DFT results

Formula; Symmetry; System; Method; Remark; Computed band gap [eV]; expt.
(11-20) ordered Cd0.5Zn0.5O surface; P3m1, trigonal; 3.4 Å film; GGA-PBE; -; 1.46; -
RuScSr2O6; R-3, rhombohedral; -; HSE03; -; 1.70; -
ZnCdGeO4; Pmc2_1, orthorhombic; -; LDA; -; 0.98; -
aluminum(III) oxide (Al2O3); R-3, rhombohedral; (11-20) surface plane, 9.6 Å film; PBE0@PBE; -; 6.23; bulk Al2O3 (R-3c): band gap = 9.0 eV
(010) Ga3AsN2 surface; Cmc2_1, orthorhombic; 8.9 Å film; GGA-PBEsol; -; 1.23; -
PtCs2Cl5F; I4mm, tetragonal; -; r2SCAN+SOC; -; 2.14; -
SnHf2SiO8; Pmm2, orthorhombic; -; HSE06@PBE; -; 5.18; -
BiSb3Te6; Cm; sheet, 2 layers; HSE; -; 0.66; bulk BiSb3Te6 (alloy, R-3m): band gap = 0.17 eV (FTIR absorption edge)
(11-20) NiAs-type nickel bismuthide surface; -; 6.2 Å film; GGA-PBEsol; -; 0.00; bulk NiBi (B8_1, P63/mmc): band gap = 0 eV (a metal, no gap)
Bi2GaScO6; R3, rhombohedral; -; GGA-PBE; -; 3.03; -
ordered AlP0.5As0.5; P3m1, trigonal; -; GLLB-SC; -; 2.94; -
LaCaNaI6; P312, trigonal; -; HSE06@PBE; doubtful; 6.08; -